Simulation summary

r2SCAN gives Lu2Al2C3 (R-3m) a volumetric mass density of 7.98 g/cm^3, a formation energy ΔE$_{cp}$ relative to the most competing phases of -38 meV atom⁻¹ and a cohesive energy E$_{c}$ of 6.08 eV atom⁻¹. r2SCAN gives Na$_{3}$Ga$_{2}$P$_{2}$O$_{8}$F$_{3}$ (Cmcm, no. 63) a volumetric mass density of 3.58 g/cm^3, a formation energy ΔE$_{cp}$ relative to the most competing phases of -13 meV atom⁻¹ and a cohesive energy E$_{c}$ of 4.84 eV atom⁻¹. r2SCAN+rVV10 predicts that CsY6Ni3Si3Cl6 (P-62m) has a ΔE$_{f}$ of -1.70 eV atom⁻¹. HSE06 predicts that Hf$_{3}$Lu$_{2}$S$_{9}$ (C2/m, no. 12) has a calculated energy band gap of 2.31 eV. r2SCAN+rVV10 gives In$_{3}$ScTl$_{4}$Se$_{8}$ (R$\bar{3}$m, no. 166) an average volume per atom of 26.5 Å^3/atom. LDA predicts that Ta4Ir5Ga (C2/m) has an average volume per atom of 15.1 Å^3/atom. DD-RSH-CAM with spin-orbit coupling predicts that InGa3N4 (Pmn21) has a calculated energy band gap of 2.64 eV. Experiment gives In0.25Ga0.75N (alloy, wurtzite, P63mc) a band gap of 2.71 eV (film, spectroscopic ellipsometry). HSE06 predicts that HfNBr (Pmmn) has a calculated energy band gap of 3.22 eV. r2SCAN gives Nd$_{2}$La$_{4}$O$_{9}$ (P$\bar{3}$m1, no. 164) a bulk elastic modulus of 126 GPa. r2SCAN gives In$_{2}$Ni$_{3}$Sb (P$\bar{3}$m1, no. 164) a formation energy ΔE$_{cp}$ relative to the most competing phases of 58 meV atom⁻¹. r2SCAN gives the (100) surface plane of GaMnNi$_{2}$ (I4/mmm, no. 139) a surface energy of 1.92 J m⁻². r2SCAN+rVV10 gives the (10$\bar{1}$2) surface plane of Ti$_{2}$SiC (P6$_{3}$/mmc, no. 194) a work function of 3.46 eV. r2SCAN predicts that the (102) surface of LaAlN2 (I-42d) has a surface energy of 1.29 J m⁻². r2SCAN gives the (11-1) surface of NaAu3Hf2O6 (C2/m) a surface energy of 0.98 J m⁻². r2SCAN+rVV10 gives Hf$_{4}$CsN$_{5}$ (P6$_{3}$/mmc, no. 194) an average volume per atom of 13.8 Å^3/atom. r2SCAN gives In$_{31}$GdO$_{48}$ (R$\bar{3}$, no. 148) an average volume per atom of 13.2 Å^3/atom. r2SCAN+rVV10 predicts that InCs$_{2}$AsTe (Pmna, no. 53) has a calculated energy band gap of 1.46 eV. r2SCAN+rVV10 gives MgIn2HfSe4 (P2/m) a bulk elastic modulus of 46 GPa. r2SCANh gives TiZn16Sn15As8P24 (P1) a calculated E$_{gap}$ with SO coupling of 1.51 eV, a volumetric mass density of 4.75 g/cm^3 and a formation energy ΔE$_{cp}$ relative to the most competing phases of 22 meV atom⁻¹. r2SCAN gives the (102) surface plane of ScAsS$_{3}$ (Pnma, no. 62) a surface energy of 0.14 J m⁻². r2SCAN gives Pt$_{4}$CaP$_{6}$ (R$\bar{3}$, no. 148) an elastic shear modulus of 82 GPa and a tensile modulus of 211 GPa. r2SCAN+rVV10 predicts that Sn$_{2}$Cu$_{4}$LiNa (P$\bar{3}$m1, no. 164) has an elastic shear modulus of 9 GPa and a tensile modulus of 25 GPa. r2SCAN gives Al$_{2}$Nb$_{2}$GeSi (Pmma, no. 51) an average volume per atom of 15.9 Å^3/atom. r2SCAN gives Cu31O16 (R-3m) an average volume per atom of 12.8 Å^3/atom.